Simulation summary

Crystal & Space group & System & Method & Remark & ω_max(Γ) [cm^-1] & measured \\
\hline
plumbous bromide & No. 64 & +1% biaxial strain parallel to (001) & LDA & without LO-TO splitting & 151 & - \\
Co2GaAl & P4/mmm & +1% biaxial strain in the (110) plane & PBE & without LO-TO splitting & 346 & - \\
GeSi₃ & No. 115 & +1.2% biaxial strain parallel to (100) & Tersoff (force field) & without LO-TO splitting & 510 & Si0.75Ge0.25 (diamond-type random alloy, Fd-3m): highest zone-centre phonon = 502 cm⁻¹ (film, 300 K, Raman scattering) \\
ZrCoAs & F-43m & - & WC & without LO-TO splitting & 257 & - \\
ScYO₃ & No. 156 & - & PBEsol & without LO-TO splitting & 555 & - \\
AgBPb & No. 194 & - & PET-OMAD-S (machine-learned potential) & without LO-TO splitting & 493 & - \\
TiSnO₄ & No. 65 & - & PBE & without LO-TO splitting & 740 & - \\
MoO2 & P42/mnm & on the lattice of PbO2 & PBEsol & without LO-TO splitting & 376 & MoO2 (monoclinic, P21/c): highest zone-centre phonon = 740 cm⁻¹ (film, Raman spectroscopy) \\
Sr₂CdTeS₆ & No. 87 & - & PET-OMat-S (machine-learned potential) & without LO-TO splitting & 240 & - \\
chalcopyrite magnesium silicon nitride & - & - & PBE & without LO-TO splitting & 850 & MgSiN2 (wurtzite-derived orthorhombic, Pna21): highest zone-centre phonon = 1026 cm⁻¹ (powder, Raman) \\
zinc-blende ruthenium mononitride & - & - & PBEsol & without LO-TO splitting & 568 & - \\
In₄As₃P & No. 215 & +2.4% biaxial strain parallel to (001) & GFN1-xTB (tight binding) & without LO-TO splitting & 315 & - \\
K₂TaVS₆ & No. 123 & - & SevenNet-0 (machine-learned potential) & without LO-TO splitting & 351 & - \\
W₂IrCu & No. 25 & - & PET-OMat-S (machine-learned potential) & without LO-TO splitting & 219 & - \\
Zr₂TiSiO₈ & No. 65 & - & rigid-ion Morse (force field) & without LO-TO splitting & 946 & - \\
Ge₃Sn & No. 186 & - & PBEsol & without LO-TO splitting & 270 & - \\
B2 ruthenium monoaluminide & No. 221 & +2.4% biaxial strain parallel to (001) & PBE & without LO-TO splitting & 296 & - \\
Ta₂TiC₂Si & No. 107 & - & MACE-MPA-0 (machine-learned potential) & without LO-TO splitting & 535 & - \\
K₂TaF₄Cl₂ & No. 123 & - & LDA & doubtful: it relaxed to a cell whose proportions differ from the given one's by over 8%; without LO-TO splitting & 605 & - \\
Pb₃In₂O₆ & No. 139 & - & r²SCAN & without LO-TO splitting & 590 & - \\
GeSi₅ & No. 119 & under biaxial strain of -1.5% in the (110) plane, other dimensions fixed & GFN1-xTB (tight binding) & without LO-TO splitting & 466 & - \\
half-Heusler yttrium platinum antimonide & - & +1% biaxial strain parallel to (001) & r²SCAN+SOC & without LO-TO splitting & 186 & - \\
YLu₃Ni₄Sb₄ & No. 215 & at 3 GPa & MACE-MPA-0 (machine-learned potential) & without LO-TO splitting & 220 & - \\
wurtzite indium monoantimonide & - & - & PET-OMat-S+D3(BJ) (machine-learned potential) & without LO-TO splitting & 171 & InSb (zincblende, F-43m): highest zone-centre phonon = 179.6 cm⁻¹ (300 K, polarized micro-Raman) \\